DFT-r2SCAN run on Li4Ta3NbO12 (space group R3) finished: E_f = -2.91 eV atom⁻¹
DFT-r2SCAN run on Cu2GeTeS2 (space group Imm2) finished: calculated density = 5.19 g/cm^3, signed distance to the hull of all other phases (positive above) = 25 meV atom⁻¹, atomization energy per atom = 3.60 eV atom⁻¹
r2SCAN+D4 run on TaSe3(20-1) slab (space group P21/m) finished: WF = 5.40 eV
GW (G0W0@r2SCAN) run on Sm2Te3 (space group Pnma), start: r²SCAN (remark: 4f levels left out) finished: computed E_gap = 0.77 eV [experiment: band gap = 0.7 eV]
r2SCAN+rVV10 run on AgCuInGaTe4 (space group I-4) finished: E_f = -0.32 eV atom⁻¹
DFT-r2SCAN run on Mn2Pd3(107) slab (space group I4/mmm) finished: WF = 4.54 eV
the study of a defect (r2SCAN, against HSE06's band edges) run on PbZrO3 (space group Pbam), interstitial F finished: mid-gap defect formation energy in the most favourable chemical-potential limit = 0.83 eV, ΔEf of the interstitial (EF at mid-gap, μ of the pure element) = -2.34 eV
DFT-r2SCAN run on ScMo (space group Fd-3m) finished: net spin moment = 0.00 μB/atom
r2SCAN+rVV10 run on Zr3O3N2 (space group Cmcm) finished: modulus of rigidity = 74 GPa, tensile modulus = 196 GPa
DFT-r2SCAN run on Hf6Zr3N(001) slab (space group Cmc21) finished: surface energy σ = 2.03 J m-2
a hybrid's calculation of manganese's light (HSE06 ΔSCF on r2SCAN+U's structure, scaled to measurement) run on Ca2ZrO4 (space group Pbca) finished: Eem(Mn²⁺) = 2.058 eV
DFT-r2SCAN run on PbZrO4 (space group I41/a) finished: volume per atom = 12.2 A^3/atom